C2H9Ag2N2S3Sb (Pc): theory against experiment

Volume: calculated: r2SCAN+rVV10 12.34 Å³/atom | experiment: 12.58 Å³/atom (293 K, diffraction); 12.54 Å³/atom (293 K, diffraction)